DFT results

Formula  Symmetry  System  Functional  Remark  Result  experiment
Pb3HgSSe3  Cm  -  DFT-LDA  without LO-TO splitting  highest phonon wavenumber at q = 0 (without LO–TO splitting) 228 1/cm  -
TiVCr  Imma  on the lattice of TiTaCr  MACE-MPA-0 (machine-learned potential)  -  G_VRH 34.84 GPa; Young's modulus E in the Hill approximation 91.03 GPa; Poisson's ratio (Voigt–Reuss–Hill average) 0.306; isotropic aggregate V_P 4.794 km/s; S-wave velocity of the polycrystalline material 2.533 km/s; elastic Debye temperature θ_D 339.0 K  -
PtCu6  R-3, rhombohedral  fixed NiCu6 cell  DFT (PBEsol)  -  density of states within about 0.2 eV of the Fermi energy 0.299 states/eV per atom; G_VRH 71.28 GPa; Young's modulus E in the Hill approximation 195.8 GPa; C11 385.2 GPa; C12 206.2 GPa; C13 178.4 GPa  -
In3GaSb4  I-42m, tetragonal  -  PET-OMat-S (machine-learned potential)  -  isotropic aggregate V_P 3.399 km/s; S-wave velocity of the polycrystalline material 1.873 km/s; elastic Debye temperature θ_D 190.4 K  -
SiSe  Cmc21, orthorhombic  -  rev-vdW-DF2  -  volume per atom 24.5 Å³/atom  -
In3PAsSb  Pm  -1% biaxial strain in the (001) plane  DFT-LDA  -  volume per atom 28.3 Å³/atom  -
Ge5Si8C  R3m, rhombohedral  -  r²SCAN+rVV10  -  density of states within about 0.4 eV of the Fermi energy 0.055 states/eV per atom  -
MnNF  Pmn21, orthorhombic  P = 8 GPa  MACE-MPA-0 (machine-learned potential)  -  volume per atom 10.9 Å³/atom  -
CuInTe2  Pmn21, orthorhombic  -3% (001) biaxial strain  HSE06 hybrid DFT  -  calculated direct band gap 0.381 eV; ΔE vs. the undeformed cell 10.42 meV atom⁻¹; average in-plane stress (tensile positive) -1.865 GPa  unstrained CuInTe2 (I-42d): band gap = 1.06 eV
C10H14O4Pt  P-1, triclinic  P = 2 GPa  HISS  doubtful  directionally averaged hole effective mass (harmonic mean) 1.377 m_e  -
Ta8Nb3  C2/m, monoclinic  P = 4.5 GPa  r2SCAN meta-GGA  -  volume per atom 17.7 Å³/atom  -
LiAgCu4Ga2S8  Amm2, orthorhombic  P = 10 GPa  optPBE-vdW  -  volume per atom 17.5 Å³/atom  -